First-principles data

Crystal	Symmetry	Case	Method	Remark	Result	measured
At2Pb	-	freestanding sheet, double layer, interlayer rotation 180°, At–At eclipsed across the interface	HSE12	-	ionization energy 6.37 eV	-
CdHgOTe	#24	superlattice, 1/1 stacking	TASK	-	calculated band gap 0.00 eV	-
SnTi3	#223	-	r²SCAN+rVV10	-	density of states within about 0.4 eV of the Fermi level 1.420 states/eV per atom	-
Mg2Zn2SSe3	Cm	-	PBEsol+D3(BJ)	doubtful: it includes the strain energy of another functional's geometry	formation energy -0.94 eV per atom	-
rock-salt vanadium nitride	#225	-	LAK	-	volume 8.9 Å³ per atom	volume 8.82 Å³/atom (293 K, diffraction)
ordered Cr2Mn3Al0.5In0.5	#123	superlattice, 1/1 stacking	WC	doubtful: it includes the strain energy of another functional's geometry	formation energy 0.00 eV per atom	-
CdN2Si	#122	-	PET-OMAD-S (machine-learned potential)	-	volume 11.8 Å³ per atom	-
Ag2CuMgSc4	#12	superlattice, 2/2 stacking	MACE-MPA-0 (machine-learned potential)	-	formation energy -0.19 eV per atom	-
Al2Co2FeHfIr2	#115	-	HSE06 hybrid DFT	-	calculated band gap 0.00 eV	-
NiPd2PtSi2	#25	superlattice, 3/3 stacking	MACE-MPA-0 (machine-learned potential)	-	bulk modulus 177 GPa	-
orthorhombic MnNiSi	-	-	r2SCAN meta-GGA	-	magnetic moment 1.01 μB per atom	saturation moment per atom 0.8733 μB (saturation magnetization)
Ca2N3P	#36	-	GGA-PBEsol	-	formation energy -1.19 eV per atom	-
CaPd2GeSi	I4mm	-	r2SCAN meta-GGA	-	formation energy -0.78 eV per atom	-
TiS	P63/mmc	-	N12	-	density of states within about 0.4 eV of the Fermi level 0.537 states/eV per atom	-
Ir2LiSi	#225	-	DFT-LDA	-	Poisson's ratio (Hill average) 0.272; longitudinal speed of sound in a polycrystal 5.552 km/s; transverse speed of sound in a polycrystal 3.106 km/s; elastic Debye temperature 451.8 K	-
Cu6TiIn	P21/m	2 + 2 superlattice	PET-OMAD-S (machine-learned potential)	-	formation energy -0.05 eV per atom	-